Q: What does DFT-HSE06 give for TlCdO$_2$Cl (C2/m)?
A: The volume is 18.1 Å³/atom.

As measured, Li2MnSiO4 (Pmn21) has a volume of 10.52 Å³/atom (295 K, diffraction).
Q: What does DFT-r2SCAN give for Li$_2$MnSiO$_4$ (Pmn2$_1$)?
A: The volume is 10.4 Å³/atom.

As measured, AlBO3 (R-3c) has a volume of 7.91 Å³/atom (diffraction).
Task: estimate the DFT-PBEsol result for AlBO3 (C2/c).
Answer: volume 7.5 Å³/atom

Task: estimate the DFT-HSE06 result for TlNbWO6 (Ima2).
Answer: volume 15.8 Å³/atom

Q: What does HSEsol give for Cs$_2$AgInBr$_6$ (P4/mmm)?
A: The volume is 33.2 Å³/atom.

Q: What does DFT-r2SCAN give for In(OH)$_3$ (R3c)?
A: The volume is 9.3 Å³/atom.

In the lab, FeSbO2F2 (C2/c) shows a volume of 13.15 Å³/atom (293 K, diffraction).
Task: estimate the r2SCAN+U result for FeSbO$_2$F$_2$ (C2/c).
Answer: volume 13.3 Å³/atom

Task: estimate the DFT-HSE06 result for Rb$_2$CdO$_2$ (Pbcn).
Answer: volume 21.4 Å³/atom

Q: What does DFT-r2SCAN give for MgAu$_2$In (Fm$\bar{3}$m)?
A: The volume is 18.6 Å³/atom.

Q: What does DFT-r2SCAN give for NaCaPt$_2$As$_2$ (Pmc2$_1$)?
A: The volume is 20.9 Å³/atom.

Task: estimate the r2SCAN+rVV10 result for MgAl2Te2Cl2 (P3m1).
Answer: volume 27.7 Å³/atom

Q: What does DFT-r2SCAN give for Ti$_3$Co$_2$H$_2$ (I4/mmm)?
A: The volume is 10.6 Å³/atom.

Task: estimate the DFT-r2SCAN result for Be$_{14}$C$_5$N$_3$ (R$\bar{3}$m).
Answer: volume 6.8 Å³/atom

Task: estimate the r2SCAN+rVV10 result for Li$_2$AgAs (P6$_3$/mmc).
Answer: volume 16.8 Å³/atom

Q: What does DFT-r2SCAN give for DyMoO$_4$Cl (C2/m)?
A: The volume is 17.2 Å³/atom.

In experiments on RbNbO3 (P-1), the volume is 17.27 Å³/atom (diffraction).
Q: What does DFT-r2SCAN give for RbNbO$_3$ (Imma)?
A: The volume is 33.5 Å³/atom.